RbCsZnO2 in I4mm by N12 => volume 25 Å³ per atom
CrSiTe3 in R-3 by DFT (LDA) => volume 26 Å³ per atom
rocksalt AgCl in Fm-3m by GFN1-xTB (tight binding) => volume 22 Å³ per atom; vs measured: volume = 21.33 Å³/atom (diffraction)
AgCuGa2S2Te2 in C2 by optPBE-vdW => volume 25 Å³ per atom